crystal	symmetry	system	theory	remark	result
NiAs2O6	P-31m	-	r2SCAN, for its lowest face	-	surface energy γ 0.90 J/m^2; E_vac − E_VBM for this surface 6.57 eV
KTaB2O6	Pmn2_1	-	HSE06+D3	-	calculated min. direct gap 5.66 eV; calculated band gap including spin-orbit coupling 5.31 eV; ρ_calc 4.26 g/cm3; decomposition energy (negative if stable) 34 meV per atom
NaCaAlF6	P-31c	-	a hybrid's calculation of manganese's light (HSE06 ΔSCF on r2SCAN+U's structure, scaled to measurement)	-	emission energy E_em of Mn²⁺ 2.486 eV
NaBi3Se5	C2/m	neutral Bi vacancy (V_{Bi}), Bi-rich chemical potentials	r2SCAN+rVV10	-	energy of formation 2.8 eV
LaMgSi	I4/mmm	-	r2SCAN meta-GGA	-	magnetic moment 0.0 Bohr magnetons per atom
Zn16Si8O31S	P1	-	r2SCANh	-	V/N 11 Å^3/atom
Y2SiTe	Cmcm	-	HSE06 hybrid DFT	-	calculated band gap 0.0 eV
MnCo4Ga3	Fmm2	-	r2SCAN meta-GGA	-	B_0 166 GPa
Lu2WO6	P2/c	(21-1)-oriented surface	r2SCAN meta-GGA	-	E_surf 1.1 J/m^2
MoFe2B4	Immm	-	r2SCAN meta-GGA	-	ρ_calc 7.11 g/cm3; decomposition energy (negative if stable) 30 meV per atom; cohesive energy per atom 5.99 eV per atom; Fermi-level density of states 0.31 per eV per atom
Hf3Ru4In	R-3m	(0001) surface	the study of adsorption in HSE06 (starting from r2SCAN's structures)	-	E_ads of CO (HSE06) -2.402 eV
Ca2PtN2	I4/mmm	neutral N vacancy (V_{N})	r2SCAN+rVV10	-	net magnetic moment of the vacancy supercell relative to the pristine supercell 2.95 μB
ZrW2O8	P-3m1	-	r2SCAN+rVV10	relaxed again to a c axis 7% shorter than its try's	wavenumber of the lowest optical phonon at the Γ point 35 1/cm
ScIn2	Cmmm	(131)-oriented surface	r2SCAN meta-GGA	on (131), next to Sc	E_a(NH3* dissociation, r2SCAN) 1.10 eV; ΔE‡_diss from NH3(g) (r²SCAN) 0.04 eV; energy of the NH3 dissociation transition state with the r2SCAN functional 0.044 eV
Li3FeCr2O6	C2/m	-	r2SCAN+U	-	maximum on-site magnetic moment 3.97 μB; μ_0M_s 0.00 T; E(lowest non-FM order) − E(FM) -44 meV per magnetic atom
CaHfN2	R-3m	-	HSE06 hybrid DFT	-	calculated min. direct gap 2.34 eV; ρ_calc 7.88 g/cm3; decomposition energy (negative if stable) -178 meV per atom